Computed values

Experimentally, unstrained TiO2 (rutile, P42/mnm) has a static permittivity of 96. Within r2SCAN, titanium dioxide-B (+1.5% shear deformation between [001] and [010]) is found to have a static k value of 29.9.
Within rVV10, As4Se5 (P2_1/m) (under 1.5 GPa pressure) is found to have a calculated electronic band gap of 0.69 eV.
Within r2SCAN, Pb2SnTe4Zn (Pm) is found to have a lowest optical phonon frequency at Γ (imaginary shown as negative) of 20.40 cm⁻¹, a mean high-frequency relative permittivity of 9.979 and an isotropically averaged refractive index n(λ → ∞) of 3.159.
Ca2Cu2In (Immm) (at the lattice parameters of Ba2Cu2In) was studied in PBEsol, where its average nearest-neighbor distance equals 2.888 Å and its mean bond length between the Ca site and its 15 nearest neighbours equals 3.590 Å.
Within r2SCAN, NiPt7 (Fm-3m) is found to have a lowest optical phonon frequency at Γ (imaginary shown as negative) of 76.69 cm⁻¹.
Mn2CoSn (F-43m) (+2.4% uniaxial strain along [111], other dimensions held) was studied in r2SCAN, where its average nearest-neighbor distance equals 2.686 Å, its shortest Sn–neighbor distance in the first coordination shell equals 2.698 Å and its longest Sn–neighbour distance in the first coordination sphere equals 2.739 Å.
Within N12, HfMoTa2 (P4/mmm) (at the lattice parameters of TiTa2Mo) is found to have a N(E) within ~0.2 eV of EF of 1.228 states/eV per atom and a Fermi velocity averaged over the Fermi surface of 4.456 10⁵ m/s.
Br4Cu2KLi (I222) was studied in PBEsol+D3, where its lowest optical phonon frequency at Γ (imaginary shown as negative) equals 13.78 cm⁻¹.
BePbTe3Zn (Cc) was studied in PBEsol, where its lowest optical phonon frequency at Γ (imaginary shown as negative) equals 26.49 cm⁻¹, its mean high-frequency relative permittivity equals 11.10 and its isotropically averaged refractive index n(λ → ∞) equals 3.332.
VTa2N3 (R32) (on the lattice of VW2N3) was studied in r2SCAN, where its N(E) within ~0.2 eV of EF equals 0.039 states/eV per atom.
Within MACE-MPA-0 (machine-learned potential), IrSb (P63/mmc) is found to have a lowest optical phonon frequency at Γ (imaginary shown as negative) of 79.59 cm⁻¹.
Within HISS, Ba3O9SrTa2 (P-3m1) (ε_biax = +1.2% in the (10-10) plane) is found to have a lowest optical phonon frequency at Γ (imaginary shown as negative) of -85.71 cm⁻¹.
Within MACE-MPA-0 (machine-learned potential), Co6ZnGaSn4 (P6/mmm) is found to have an average volume per atom of 16.3 Å³/atom.
When AuTi3 (Pm-3n) is measured, the volume is 16.54 Å³/atom (diffraction). beta-AuTi3 was studied in LDA, where its average volume per atom equals 15.6 Å³/atom.
HgSeSn4Te4 (I4mm) was studied in r2SCAN (remark: doubtful: the cells may differ in a second way, such as a distortion that only some of them made, so their differences needn't come from the stated change; without LO-TO splitting), where its highest optical phonon frequency at Γ equals 140 cm⁻¹.
Within SevenNet-0 (machine-learned potential), CaHg3La2 (P4/mmm) is found to have an average volume per atom of 29.3 Å³/atom.
Experimentally, Bi2SeTe2 (R-3m) has a band gap of 0.3 eV (kawazulite, rhombohedral tetradymite-type, single crystal, 295 K, infrared reflectance with Kramers-Kronig analysis). Within evGW0@r2SCAN, tetradymite-type Bi2SeTe2 is found to have a calculated smallest valence-to-conduction band gap at the same k-point of 0.675 eV.
Within OFR2, Ba2GaO3Cl (P4/nmm) (on the lattice of Ba2ScO3Cl) is found to have a calculated smallest valence-to-conduction band gap at the same k-point of 1.801 eV.
Within HSE06, Mn2NiPt9 (P-3m1) (remark: doubtful) is found to have an enthalpy of formation of -0.47 eV per atom.
Within B1WC, CsBr3 (P-1) is found to have an average volume per atom of 47.3 Å³/atom.
AsBr6Li2Na (R-3) was studied in r2SCAN, where its average volume per atom equals 27.0 Å³/atom.
CdAlInO4 (Imma) was studied in MACE-MPA-0 (machine-learned potential), where its polycrystalline shear wave velocity equals 3.055 km s⁻¹ and its Debye temperature from elastic constants equals 438.8 K.
Cl4CuIn (I-4) was studied in r2SCAN+D3(BJ)+SOC, where its average volume per atom equals 25.5 Å³/atom.
Within r2SCAN0, N2OZr2 (I4/mmm) ((001) in-plane biaxial strain of +1.6%, no out-of-plane cell relaxation) is found to have a calculated electronic band gap of 3.66 eV.